First-principles data

[rigid-ion Morse (force field)] Cu2O (space group Pn-3m, #224), external pressure of 6 GPa: average volume per atom = 12 A^3/atom [measured: Cu2O (Pn-3m) at ambient pressure: volume = 12.97 Å³/atom (diffraction)]
[PBEsol] Ga3AlN4 (space group Pm, #6), external pressure of 5 GPa: average volume per atom = 11 A^3/atom
[PET-OMat-S (machine-learned potential)] ScFe5Sn2C2 (space group I4/mmm, #139) (remark: not the ground state): average volume per atom = 13 A^3/atom
[LDA] Mg2TiSiO6 (space group R3, #146): average volume per atom = 9 A^3/atom
[PBEsol] YPtSb (space group F-43m), -1% biaxial strain in the (001) plane: average volume per atom = 23 A^3/atom [measured: unstrained YPtSb (F-43m): volume = 23.05 Å³/atom (diffraction)]
[rev-vdW-DF2] Sn7ZnO8 (space group Cm, #8): average volume per atom = 17 A^3/atom
[CHGNet 0.3.0 (machine-learned potential)] W6MoN7 (space group P-6m2): average volume per atom = 10 A^3/atom
[SevenNet-0 (machine-learned potential)] Na5LiF6 (space group P-3m1, #164): average volume per atom = 12 A^3/atom
[PET-OMat-S (machine-learned potential)] L21 ZrCu2Al: average volume per atom = 15 A^3/atom
[rev-vdW-DF2] MoVS4 (space group P-6m2), at 2 GPa: average volume per atom = 17 A^3/atom
[PBEsol] PbSiGe2 (space group Pmm2, #25): average volume per atom = 26 A^3/atom
[PET-OMat-S (machine-learned potential)] Co4NiSi10 (space group C2/m, #12), -1.6% uniaxial strain parallel to [001]: average volume per atom = 13 A^3/atom
[r2SCAN] HfZrGe2O8 (space group I-4, #82), (001) plane strained biaxially by -3%: average volume per atom = 10 A^3/atom
[TPSS] GeZrO4 (space group P-4m2, #115): average volume per atom = 11 A^3/atom [measured: GeZrO4 (I41/a): volume = 10.41 Å³/atom (diffraction)]
[PBEsol] alpha-MoSi2 (space group I4/mmm), at 3 GPa: average volume per atom = 13 A^3/atom [measured: MoSi2 (I4/mmm) at ambient pressure: volume = 13.42 Å³/atom (diffraction)]
[PBEsol] Sn3Si5 (space group Pm, #6): average volume per atom = 25 A^3/atom